Ge5Se7 (C2/m), +2% uniaxial strain along [100] | r2SCAN | volume per atom 24.6 A^3/atom
CoNiP (P4/nmm), biaxially strained by +1.5% in the (100) plane | r2SCAN | volume per atom 10.8 A^3/atom
V2Cr3Fe (R-3m) | r2SCAN | volume per atom 12.0 A^3/atom
C8H5ClN4 (P-1), biaxially strained by +0.5% in the (001) plane | CHGNet 0.3.0+D3(BJ) (machine-learned potential) | volume per atom 11.1 A^3/atom; vs observed: unstrained C8H5ClN4 (P-1): volume 11.48 Å³/atom (187 K, diffraction)
TaW2Ru (Fm-3m) | OFR2 | volume per atom 15.6 A^3/atom
TaPdTe4 (Cm) | rev-vdW-DF2 | volume per atom 26.1 A^3/atom
NbWRe2Te8 (Pmm2) | r2SCAN+rVV10 | volume per atom 25.8 A^3/atom
ordered Sr3Al0.5Ga0.5O (P4/mmm), ordering with P4/mmm symmetry, 67% of pairs unlike | r2SCAN | volume per atom 27.2 A^3/atom
SnSb2Te4 (R-3m), +0.75% uniaxial deformation along [1-100] | r2SCAN+rVV10 | volume per atom 32.8 A^3/atom; vs observed: unstrained SnSb2Te4 (R-3m): volume 31.94 Å³/atom (diffraction)
Hf2Ti2Cr3N7 (R3m) | MACE-MPA-0 (machine-learned potential) | volume per atom 9.6 A^3/atom
PbCl2-type CdF2 | PBEsol | volume per atom 12.1 A^3/atom; vs observed: CdF2 (Fm-3m): volume 13.03 Å³/atom (diffraction)
CrFeIr2 (Pmmm), biaxially strained by +3% in the (001) plane | LDA | volume per atom 12.9 A^3/atom
beta-WB (Cmcm), biaxially strained by +1.2% in the (001) plane | PET-OMAD-S (machine-learned potential) | volume per atom 10.4 A^3/atom; vs observed: unstrained WB (I41/amd): volume 10.27 Å³/atom (diffraction)
Hg4Mg3Se2Te5 (R3m) | PET-OMAD-S (machine-learned potential) | volume per atom 32.2 A^3/atom
KPrS2 (R-3m), -1.6% biaxial strain in the (0001) plane | PBEsol | volume per atom 26.2 A^3/atom; vs observed: unstrained KPrS2 (R-3m): volume 27.77 Å³/atom (302 K, diffraction)
C5H13O3P (P21/c), at 2 GPa | r2SCAN+D3(BJ) | volume per atom 7.5 A^3/atom; vs observed: C5H13O3P (P21/c) at ambient pressure: volume 8.98 Å³/atom (100 K, diffraction)
Ni2Mo3O8 (P63mc) | r2SCAN (remark: doubtful: this method may have relaxed the cell to another structure than the given one) | volume per atom 11.2 A^3/atom
Hf2Ti2IrCu (P4/mmm), biaxially strained by -2.4% in the (001) plane | r2SCAN | volume per atom 16.6 A^3/atom
V5Se4 (I4/m) | CHGNet 0.3.0 (machine-learned potential) | volume per atom 16.2 A^3/atom
SrAu3 (R-3m) | PBEsol | volume per atom 23.4 A^3/atom
Ba2AlSnP (P21/m) | PBEsol | volume per atom 33.7 A^3/atom
GdNbO4 (C2/c), biaxially strained by +3% in the (001) plane | r2SCAN | volume per atom 13.0 A^3/atom
Zn2Si2P3Sb (C2) | LDA | volume per atom 20.3 A^3/atom
RuB (P-6m2), at 1.5 GPa | PET-MAD-S 1.6 (machine-learned potential) | volume per atom 10.0 A^3/atom
Br3F (Cmc21), at 2 GPa | optPBE-vdW | volume per atom 25.3 A^3/atom
TiCoCuAl (F-43m) | LDA | volume per atom 12.2 A^3/atom
C14H12N2Se4 (P-1) | rVV10 | volume per atom 11.2 A^3/atom
CrAl (Fd-3m) | PET-OMat-S (machine-learned potential) | volume per atom 13.1 A^3/atom
NiCo (Pm-3m) | MEAM (force field) | volume per atom 11.0 A^3/atom
orthorhombic CaTiO3 (Pnma) | HSE06 | volume per atom 11.1 A^3/atom; vs observed: volume 11.17 Å³/atom (diffraction)
Ca2MnBr6 (R-3) | LDA | volume per atom 27.9 A^3/atom
ScAlSi2 (P-3m1) | PBEsol+U | volume per atom 17.5 A^3/atom